When AsPTe₃ [P2/m] is calculated with r2SCAN+D3(BJ), the E_f is 0.11 eV/atom. We ran DFT-PBEsol on Al₄CdRhY₂ [Amm2] and found that its E_f is -0.58 eV/atom. We ran DFT-r2SCAN on CsI₆Rb₂Y [R3] and found that its E_f is -1.85 eV/atom. We ran DFT-HSE06 on Al₂TiW₅ [P4̄m2] and found that its E_f is -0.12 eV/atom. When Rh₅W [P6̄2m] is calculated with DFT-HSE06, the E_f is -0.23 eV/atom. We ran DFT-PBEsol on Cu₂TaW [P6̄m2] and found that its E_f is 0.35 eV/atom. We ran DFT-PBEsol on PtSbSr [P6̄m2] and found that its E_f is -0.93 eV/atom. We ran DFT-HSE06 on SrCaLaTaO6 [Cm] and found that its E_f is -3.17 eV/atom. When wurtz-stannite AgCd₂GaSe₄ is calculated with DFT-HSE06, the E_f is -0.67 eV/atom. We ran DFT (LDA) on Y3PS2 [Immm] and found that its E_f is -2.19 eV/atom. When AsClSr₂ [R3̄m] is calculated with PBEsol+D3, the E_f is -1.91 eV/atom. When AlMgNS [P4/mmm] is calculated with LAK, the E_f is -0.70 eV/atom. We ran r2SCAN+D4 on Ba₂CdF₆ [P3̄m1] and found that its E_f is -3.61 eV/atom. When CaOS₃Sb₂ [Cm] is calculated with WC (remark: doubtful: it includes the strain energy of another functional's geometry), the E_f is -1.00 eV/atom. When AlRh₂W [P4/mmm] is calculated with PET-OMAD-S (machine-learned potential), the E_f is -0.60 eV/atom. We ran DFT-PBEsol on HfIr₄TaZn₂ [P4/mmm] and found that its E_f is -0.61 eV/atom. When Bi₂Li₄Sr [R3̄m] is calculated with DFT-r2SCAN, the E_f is -0.81 eV/atom. When Hf₂N₂Nb [R3m] is calculated with DFT-HSE06 (remark: doubtful: it includes the strain energy of another functional's geometry), the E_f is -1.18 eV/atom. We ran DFT-PBEsol on BrSbSr₂ [I4₁/amd] and found that its E_f is -1.54 eV/atom. We ran DFT-r2SCAN on Cl₂HgI₂Pb₂ [Cm] and found that its E_f is -0.93 eV/atom. We ran DFT-PBEsol on Ba₂NiO₆Sb [Fm3̄m] and found that its E_f is -1.93 eV/atom. When TiMo3N4 [P-3m1] is calculated with DFT-PBEsol, the E_f is -0.89 eV/atom. We ran OFR2 on In₂Zr [Fddd] and found that its E_f is -0.16 eV/atom. Experiment gives In2Zr (I41/amd) a formation enthalpy of -114.6 kJ/mol (298 K, drop solution calorimetry in liquid aluminium). We ran DFT (LDA) on Rb3OI [Pm-3m] and found that its E_f is -1.45 eV/atom. When C₄Hf₂SiTi [P3m1] is calculated with DFT-PBEsol, the E_f is -0.12 eV/atom. We ran r2SCAN+SOC on Al₂Au₄BiSb₂Sn₃ [I4̄2m] and found that its E_f is -0.03 eV/atom. When AsLa₂O₂SbZn₂ [P4mm] is calculated with DFT-r2SCAN, the E_f is -2.01 eV/atom. When Cu₂HgSe₂SnTe₂ [Fmm2] is calculated with SevenNet-0 (machine-learned potential), the E_f is -0.23 eV/atom. We ran DFT-PBEsol on Ga₃YZn [I4mm] and found that its E_f is -0.44 eV/atom. We ran DFT-PBEsol on BaIrLa₂ [R3m] and found that its E_f is -0.39 eV/atom. When Mo₂Nb₂Ta [I4/mmm] is calculated with DFT-HSE06 (remark: doubtful: it includes the strain energy of another functional's geometry), the E_f is -0.07 eV/atom. We ran DFT-PBEsol on MoVTe4 [P-6m2] (remark: doubtful: it includes the strain energy of another functional's geometry) and found that its E_f is -0.24 eV/atom.